Computed values

## MgZn5S2Te4 (P3m1), at 6 GPa
SevenNet-l3i5+D3(BJ) (machine-learned potential) results
remark: without LO-TO splitting
highest optical phonon frequency at Γ: 408 cm⁻¹

## orthorhombic barium titanium trisulfide (Cmmm)
PBEsol results
cell volume per atom: 22 Å³ per atom
lab value: BaTiS3 (P63/mmc): volume = 22.92 Å³/atom (diffraction)

## monoclinic NaLiClI (Cc)
LDA results
remark: doubtful: it includes the strain energy of another functional's geometry
mixing enthalpy with respect to I$\bar{4}$2d Li$_{2}$ClI and I$\bar{4}$2d Na$_{2}$ClI: -5.488 meV per atom

## orthorhombic tungsten tantalum niobium carbide W$_{2}$TaNbC$_{4}$ (Pmmm)
PBEsol results
bulk modulus: 360 GPa